DFT results

| crystal | symmetry | case | functional | remark | result | experiment |
|---|---|---|---|---|---|---|
| magnesium arsenide | P-3m1 | in the Mg3Sb2 lattice | DFT-PBEsol | - | average nearest-neighbor distance ⟨d_NN⟩ 2.835 Å; average nearest-neighbor distance at the 7-coordinate As site 2.942 Å | - |
| hexagonal close-packed nickel | - | - | DFT-PBE | - | total magnetic moment per atom 0.61 μB/atom | Ni (Fm-3m): saturation moment per atom 0.606 μB (extrapolated to 0 K) |
| CdF4Mg | Cmmm | biaxial ε_∥ = -0.5%, (001) plane | HSE06@PBE | - | calculated E_g 6.25 eV | - |
| NbTe4W | Pmn2_1 | - | PBE+D3(BJ) | - | longest Nb bond length in the first coordination shell 2.914 Å | - |
| AlB5N6 | P-62m | biaxial ε_∥ = +4.5%, (0001) plane | PBE+D3(BJ) | - | E_strain 104.1 meV atom⁻¹; mean in-plane stress σ_∥ (positive = tensile) 36.08 GPa | - |
| HgSe4TeZn4 | Imm2 | biaxial ε_∥ = -1.2%, (001) plane | DFT-PBE | - | mean atomic volume 25.8 Å³ per atom | - |
| Co2NiRuSi8 | R3m | - | DFT-PBE | - | a-axis lattice constant 3.808 Å; lattice parameter c 38.67 Å; mass per unit volume 5.152 g/cm3; average nearest-neighbor distance ⟨d_NN⟩ 2.317 Å | - |
| GeSi | Pm | [001] axis strained uniaxially by -2% | Tersoff (force field) | without LO-TO splitting | top zone-centre optical mode 510 cm-1 | Si0.5Ge0.5 (diamond-type random alloy, Fd-3m): highest zone-centre phonon 490 cm⁻¹ (film, 300 K, Raman scattering) |
| Ruddlesden-Popper Sr2ZrO4 | I4/mmm | -4.5% biaxial strain in the (001) plane, other dimensions held | HSE06@PBE | - | calculated E_g 5.52 eV | - |
| FePt | R-3m | - | DFT-r2SCAN | not the ground state; doubtful: it includes the strain energy of another functional's geometry | formation enthalpy -0.01 eV per atom | FePt (P4/mmm): formation enthalpy -45.9 kJ/mol, or -0.238 eV per atom (give or take 0.02) |
| C2Ge2Si3Sn | P3m1 | - | DFT-PBE | - | N(E) within ~0.2 eV of E_F 0.218 states/eV per atom | - |
| FeMnNi3Pt3 | P-4m2 | - | DFT-PBEsol | - | formation enthalpy -0.19 eV per atom | - |
| cubic indium(III) nitride | - | - | PET-OMAD-S (machine-learned potential) | - | relative energy vs. the wurtzite polymorph 8.69 meV atom⁻¹ | - |
| In4SbAs2P | P-42m | - | DFT-PBE | doubtful | C44 25.47 GPa; ν_VRH 0.300; theoretical Vickers hardness (H_v, empirical model) 3.286 GPa; longitudinal wave speed c_L in a polycrystal 3.828 km s⁻¹; transverse elastic wave velocity in the polycrystal 2.047 km s⁻¹; Debye temperature from elastic constants 218.0 K | - |
| Al3Ga2N8Sc3 | Pm | - | SCAN | - | mean atomic volume 12.0 Å³ per atom | - |
| β-AlGaO3 | - | - | DFT-PBEsol | - | calculated E_g (direct) 3.516 eV | AlGaO3 (alloy, R-3c): band gap 6.45 eV (film, XPS energy-loss onset) |
| AuScZn2 | Fm-3m | - | vdW-DF-cx | - | bulk modulus K 114 GPa | - |
| Au2BiCu2Sb | I4mm | - | DFT-PBEsol | doubtful | lattice parameter c 12.99 Å | - |
| MoS7SeW3 | P3m1 | - | PET-OMat-S (machine-learned potential) | doubtful: it includes the strain energy of another functional's geometry | formation enthalpy -0.78 eV per atom | - |
| GeSi2 | P-3m1 | biaxial ε_∥ = -2%, (0001) plane | GFN1-xTB (tight binding) | without LO-TO splitting | top zone-centre optical mode 465 cm-1 | - |
| BiIn3PAs3 | Amm2 | - | vdW-DF-cx | - | calculated E_g 0.00 eV | - |
| HfZr6TiN8 | P2/m | +1.5% uniaxial strain along [010] | SevenNet-l3i5 (machine-learned potential) | - | E_strain 2.372 meV atom⁻¹; σ_uniaxial (tensile > 0) 4.233 GPa | - |
| CuAl5 | Pmmn | at 4.5 GPa | EAM (force field) | - | mean atomic volume 14.2 Å³ per atom | - |
| B1 potassium iodide | - | under 4 GPa | SCAN | - | mean atomic volume 36.4 Å³ per atom | KI (Fm-3m) at ambient pressure: volume 43.78 Å³/atom (diffraction) |
| Si2VZr | Pmn2_1 | - | DFT (LDA) | - | N(E) within ~0.2 eV of E_F 0.661 states/eV per atom | - |
| magnesia | Fm-3m | [111] axis strained uniaxially by -3% | rigid-ion Morse (force field) | - | mean atomic volume 9.4 Å³ per atom | unstrained MgO (Fm-3m): volume 9.34 Å³/atom (diffraction) |
| BrClCs2I4Sn | I4mm | - | r2SCAN+D3(BJ) | - | effective mass of electrons 0.31 m_0 | - |
| Cu2HfS4Zn | I-4 | [110] axis strained uniaxially by +1% | DFT-PBE | - | effective mass of electrons 0.58 m_0 | - |
| Al3As2P | Imm2 | [010] axis strained uniaxially by -1% | PBE+D3 | - | mean atomic volume 22.3 Å³ per atom | - |
| InAlO3 | R32 | R32 order with 88% unlike pairs | DFT-r2SCAN | doubtful: it includes the strain energy of another functional's geometry | formation enthalpy -2.44 eV per atom | - |
| O8SiSn3 | Cmmm | [001] axis strained uniaxially by +1% | GLLB-SC | - | calculated E_g (direct) 2.894 eV | - |
| MoSeTe | P-3m1 | +2.4% biaxial strain in the (0001) plane | rev-vdW-DF2 | - | a-axis lattice constant 3.500 Å; lattice parameter c 13.40 Å; mass per unit volume 7.067 g/cm3; average nearest-neighbor distance ⟨d_NN⟩ 2.628 Å; shortest Se–X distance (X in the first shell) 2.576 Å; longest Se bond length in the first coordination shell 2.576 Å | - |